{"formula": "Ni6Pd5Ge6", "sg": "I4/mmm, No. 139", "xc": "r²SCAN", "calculated electronic band gap [eV]": 0.00}
{"formula": "Li3CuO3", "sg": "P42/mnm, No. 136", "xc": "HSE06", "calculated electronic band gap [eV]": 2.94, "observed": "Li3CuO3 (phase not stated): band gap = 0.88 eV (298 K, n-type)"}
{"formula": "Cu2WTe4", "sg": "P-42m, No. 111", "xc": "r²SCAN+rVV10", "cell volume per atom [Å³/atom]": 28.3}
{"formula": "CuInMo2O8", "sg": "P-1, No. 2", "xc": "r²SCAN", "cell volume per atom [Å³/atom]": 16.4, "observed": "CuInMo2O8 (C2/c): volume = 11.46 Å³/atom (diffraction)"}